r²SCAN predicts that Zr3CoAs2 (zirconium cobalt arsenide) in Pnma has a volume of 18.0 Å³ per atom.

r²SCAN+rVV10 gives KHTe2O6F2 in P-1 a volume of 15.2 Å³ per atom.

r²SCAN gives Rb3Ni2Se4 (rubidium nickel selenide) in C2 a volume of 30.9 Å³ per atom.

r²SCAN+rVV10 predicts that RaAgBiTe3 in Cmcm has a volume of 33.7 Å³ per atom.

r²SCAN+rVV10 gives Mo3Ir3Ga in P63/m a volume of 14.6 Å³ per atom.

r²SCAN gives intermetallic PdPt3Pb4 in P-62m a volume of 23.1 Å³ per atom.

r²SCAN gives Ti3PtN (titanium platinum nitride) in Pm-3m a volume of 13.6 Å³ per atom.

r²SCAN predicts that intermetallic Pd2TlPb3 in Fmm2 has a volume of 23.3 Å³ per atom.

r²SCAN gives L21 Co2FeGa a volume of 11.4 Å³ per atom. As measured, it has a volume of 11.80 Å³/atom (diffraction).

r²SCAN predicts that MgScAlSe4 (magnesium scandium aluminum selenide) in P4_122 has a volume of 23.3 Å³ per atom.

r²SCAN+rVV10 predicts that MgBeTe2 (magnesium beryllium telluride) in Pna2_1 has a volume of 27.6 Å³ per atom.

r²SCAN gives BaPbScTaO6 in R3m a volume of 13.8 Å³ per atom.

HSE06 predicts that La7BiTi8Sb8O48 in P312 has a volume of 13.5 Å³ per atom.

r²SCAN predicts that intermetallic TaW in Fd-3m has a volume of 16.8 Å³ per atom.

r²SCAN predicts that Sr4Zn4Ge19 in I-43m has a volume of 22.1 Å³ per atom.

r²SCAN+rVV10 predicts that Ta11SeS4 in C2/m (non-spin-polarized) has a volume of 17.2 Å³ per atom.

r²SCAN gives Mn2Sb (manganese antimonide) in Cmcm a volume of 18.9 Å³ per atom. Experiment gives Mn2Sb (P4/nmm) a volume of 18.17 Å³/atom (diffraction).

r²SCAN+rVV10 predicts that CsGa3Te4 (cesium gallium telluride) in Cmmm has a volume of 34.2 Å³ per atom.

r²SCAN+rVV10 predicts that BiCdSbO6 in P4_2nm has a volume of 12.9 Å³ per atom.

r²SCAN+rVV10 gives Rb16K15InO8Cl16 in Cm a volume of 29.9 Å³ per atom.

r²SCAN gives HfZr2O6 (hafnium zirconium oxide) in Pca2_1 a volume of 11.3 Å³ per atom.

r²SCAN gives perovskite YGaO3 a volume of 11.0 Å³ per atom.

r²SCAN+U gives YCuO2 in P21/m a volume of 15.7 Å³ per atom.

r²SCAN+rVV10 predicts that Ba3(O2)7 in C2/m has a volume of 16.7 Å³ per atom.

PBEsol predicts that Ta3AsS6 in P63/mcm has a volume of 18.4 Å³ per atom.

r²SCAN predicts that Mg5Ta4O15 (magnesium tantalum oxide) in P3 has a volume of 10.9 Å³ per atom.

r²SCAN predicts that Co2ZrGe (cobalt zirconium germanide) in Fm-3m has a volume of 13.7 Å³ per atom.

HSE06 gives Na3VCl6 (sodium vanadium chloride) in C2 a volume of 25.7 Å³ per atom.

r²SCAN predicts that intermetallic Pd2Bi3 in P6_3/mmc has a volume of 24.8 Å³ per atom.

r²SCAN gives CsLa(CO3)2 in C2/c a volume of 15.8 Å³ per atom.

r²SCAN gives antiperovskite Co3ZnC a volume of 10.3 Å³ per atom.

r²SCAN predicts that K2Cu2TiS4 (potassium copper titanium sulfide) in P4_2/mcm has a volume of 21.9 Å³ per atom.